Calculated properties

Formula & Space group & Case & Method & Result & measured \\
\hline
Nb$_{3}$Co$_{10}$Al$_{8}$Ge$_{3}$ (niobium cobalt aluminum germanide) & P$\bar{4}$m2, No. 115 & - & r²SCAN & D$_{calc}$ 6.81 g/cm³; cohesive energy 4.91 eV atom⁻¹; density of states at the Fermi energy 0.246 per eV per atom & - \\
LaLu$_{2}$AcTe$_{6}$ (lanthanum lutetium actinium telluride) & Amm2, No. 38 & - & r²SCAN & magnetic moment per atom 0.00 μB per atom & - \\
Sr2TaVO6 & C2 & - & r²SCAN+U & D$_{calc}$ 6.66 g/cm³; energy above the convex hull of competing phases 17 meV/atom & - \\
CsNaCo$_{4}$As$_{4}$ (cesium sodium cobalt arsenide) & Amm2, No. 38 & - & r²SCAN & magnetic moment per atom 0.00 μB per atom & - \\
BiPbO$_{2}$Br & P4/mmm, No. 123 & gap: HSE06, wavelength: 589, thickness: 500 & r²SCAN+rVV10 & calculated Kane energy E$_{P}$ of the lowest direct interband transition 0.02 eV & - \\
TlLaCo$_{2}$O$_{6}$ (thallium lanthanum cobalt oxide) & P2$_{1}$, No. 4 & - & r²SCAN+U & D$_{calc}$ 8.22 g/cm³; energy above the convex hull of competing phases 64 meV/atom & - \\
Cs$_{3}$Au$_{3}$Sb$_{2}$ (cesium gold antimonide) & R$\bar{3}$m, No. 166 & - & r²SCAN+rVV10 & D$_{calc}$ 7.13 g/cm³; cohesive energy 2.97 eV atom⁻¹ & - \\
Pb$_{2}$O$_{3}$ (lead oxide) & P2$_{1}$/c, No. 14 & - & r²SCAN+rVV10 & average volume per atom 15.3 A^3/atom & volume 15.28 Å³/atom (diffraction) \\